First-principles data

With BLYP, we obtain for Cu3SbTe4 [Fmm2, #42] a density of electronic states g(E) within roughly 0.4 eV on either side of the Fermi level of 0.396 states/eV per atom.

With PET-MAD-S 1.6 (machine-learned potential), we obtain for theta-TaN an arithmetic mean of the Voigt and Reuss shear moduli of 220.8 GPa, a VRH-averaged elastic modulus E of 515.8 GPa, an elastic tensor component C11 of 546.5 GPa, an elastic tensor component C12 of 133.8 GPa, an elastic tensor component C13 of 70.61 GPa and an elastic tensor component C33 of 692.8 GPa. Experiment gives TaN (ε, P-62m) a Young's modulus of 575.65 GPa (293 K).

Calculations on Fe substituting for Mn in MnAl12 [Im-3] (1 in 4) with HSE06 yield a density of electronic states g(E) within roughly 0.4 eV on either side of the Fermi level of 0.229 states/eV per atom.

With HSE06, we obtain for the (10-10) surface of IrCo [P-3m1] (9.2 Å film) a computed energy band gap of 0.00 eV.

Calculations on the (001) surface of BaTeS3 [Pnma] (11.0 Å film) with PBEsol yield an E_vac − E_VBM of 4.80 eV.

Calculations on intermetallic TiAl3 [I4/mmm, #139] with SCAN yield a density of electronic states g(E) within roughly 0.4 eV on either side of the Fermi level of 0.368 states/eV per atom.

With r2SCAN, we obtain for a Mg atom occupying a Ca lattice site (Mg_{Ca}) in SrCaSi4 (strontium calcium silicide) [I-4m2, #119] (1-in-5 replacement) an a-axis lattice constant of 4.350 Å, a lattice constant c of 13.60 Å, a mean distance between the dopant and its 12 nearest neighbours of 3.197 Å and a ΔV_atom/V_atom of -0.781 %.

Calculations on orthorhombic UB2C with PBEsol yield an a-axis lattice constant of 5.982 Å, a length of lattice vector b of 3.438 Å and a lattice constant c of 4.067 Å. When it is measured, a = 6.034, b = 3.518, c = 4.107 Å (powder diffraction, on the paper's own axes).

With PBEsol, we obtain for a S atom occupying an O lattice site (S_{O}) (site 3 of 3) in La2ZnPtO6 (lanthanum zinc platinum oxide) [P2_1/c, #14] (1-in-24 replacement) a substitution energy E_sub of 2.88 eV.

Calculations on CsCdAs (cesium cadmium arsenide) [P4/nmm, #129] with r2SCAN+rVV10 yield a volume of 30.9 Å3/atom.

With r2SCAN+D3(BJ)+SOC, we obtain for neutral interstitial N (N_{i}) in K3ZrNb2O9 (potassium zirconium niobium oxide) [P-3m1, #164] (30-atom supercell) (remark: doubtful: the average over energy may be far from the value at the Fermi level itself, and can even change the other way) a density of electronic states g(E) within roughly 0.4 eV on either side of the Fermi level of 0.092 states/eV per atom.

Calculations on the (001) face of intermetallic Nb2VAu2 [I4/mmm, #139] (22.8 Å thick) with mBEEF yield a density of electronic states g(E) within roughly 0.2 eV on either side of the Fermi level of 0.783 states/eV per atom.

Calculations on Ga8Se3S5 [Cm, #8] with HSE06+D3(BJ) yield a computed energy band gap of 2.20 eV.

With HSE06, we obtain for the (110) face of Te [Pm-3m, #221] (8.9 Å thick) an electron work function of 4.98 eV. In the lab, Te (P3121) shows a work function of 4.73 eV (thermal work function).

Calculations on a neutral missing F atom (v_{F}) in Li2TiF6 (lithium titanium fluoride) [P-31m, #162] (27-atom supercell) with r2SCAN yield a total spin moment ms of the cell of 1 Bohr magnetons and a highest spin moment of any atom of 0.474 Bohr magnetons.

With r2SCAN, we obtain for a neutral missing I atom (v_{I}) in SrCaNI [P6_3mc, #186] (32-atom supercell) an average outward displacement of the defect's nearest neighbors of -0.032 Å and a largest atomic shift in the host crystal of 0.036 Å.

With PBEsol, we obtain for a Cd atom occupying an In lattice site (Cd_{In}) (site 5 of 5) in In7GaTe8 (indium gallium telluride) [C2, #5] (1-in-14 replacement) a substitution energy E_sub of 0.02 eV.

With HSE06, we obtain for the (100) face of intermetallic NbRhAu [I4mm, #107] (8.4 Å thick) (remark: doubtful: it includes the strain energy of another functional's geometry) a surface formation energy of 2.39 J m-2.

Calculations on a Br atom occupying a Cl lattice site (Br_{Cl}) in a sheet of SbSeCl (1-in-12 replacement) with HSE06 (remark: doubtful: it includes the strain energy of another functional's geometry) yield a substitution energy E_sub of 0.16 eV.

With vdW-DF3-opt1, we obtain for the (010) face of intermetallic Ta3W2Mo2 [P-1, #2] (17.9 Å thick) a density of electronic states g(E) within roughly 0.2 eV on either side of the Fermi level of 0.686 states/eV per atom.

Calculations on YWN3 [C2/m] with PBEsol yield a formation energy of -1.05 eV per atom.

With HISS, we obtain for the (100) face of KP (potassium phosphide) [P2_12_12_1, #19] (12.0 Å thick) (remark: doubtful: the gap is so narrow that the bands may be crossed or inverted) a computed smallest direct gap of 0.102 eV.

Calculations on the (100) face of intermetallic Ti2Mo3 [C2/m, #12] (12.7 Å thick) with EAM (force field) yield a surface formation energy of 1.69 J m-2.

With PET-OMat-S (machine-learned potential), we obtain for In6Ga2NAs7 [P1, #1] an arithmetic mean of the Voigt and Reuss shear moduli of 24.40 GPa, a VRH-averaged elastic modulus E of 63.16 GPa, a maximum zone-centre vibrational frequency of the computational cell of 433.0 1/cm, a ΔE_mix vs. R3 Ga8NAs7 and R3 In8NAs7 of 23.72 meV atom⁻¹, a Poisson's ratio νH in the Hill approximation of 0.294 and an empirically estimated Vickers hardness of 3.684 GPa.

Calculations on a neutral native Al interstitial (Al_{i}) in LiAgAl2S4 (lithium silver aluminum sulfide) [I-4, #82] (32-atom cell, μi = μi(pure element)) with PBEsol yield a formation energy of 3.41 eV.

With MACE-MPA-0 (machine-learned potential), we obtain for neutral interstitial N (N_{i}) in intermetallic Mg8In [I4/mmm, #139] (27-site supercell, μ_Mg at the Mg-rich limit) a formation energy of -1.34 eV.

Calculations on a Mg atom occupying a Ti lattice site (Mg_{Ti}) in ilmenite NiTiO3 (1-in-8 replacement) with PBEsol+DMFT yield a largest paramagnetic-state d-shell local moment at long times of 1.840 Bohr magnetons and a largest equal-time local magnetic moment of any d shell of 1.888 Bohr magnetons.

With HSE06, we obtain for Co substituting for Zr in c-Zr3N4 [I-43d] (1 in 12) (remark: doubtful) a computed largest gap near EF of 0.867 eV, a total spin moment ms of the cell of 0.250 Bohr magnetons and a highest spin moment of any atom of 0.031 Bohr magnetons. Experiment gives undoped Zr3N4 (cubic (c-Zr3N4), I-43d) a band gap of 1.6 eV.

Calculations on the (11-20) face of V4AuAsN2 [P-6m2, #187] (4.5 Å thick) with WC yield a density of electronic states g(E) within roughly 0.2 eV on either side of the Fermi level of 0.899 states/eV per atom.

Calculations on Ba2SeH2 [P-3m1] with HSE06 yield a computed smallest direct gap of 3.319 eV and a hole conductivity effective mass (directional harmonic mean) of 0.661 m0.

Calculations on the (0001) face of Au6GeBi2 [P-3m1, #164] (17.4 Å thick) with HSE03 yield a computed energy band gap of 0.00 eV.

With HSE06, we obtain for the (110) face of intermetallic Sc4HfNi5 [P4/mmm, #123] (8.8 Å thick) a density of electronic states g(E) within roughly 0.2 eV on either side of the Fermi level of 0.505 states/eV per atom.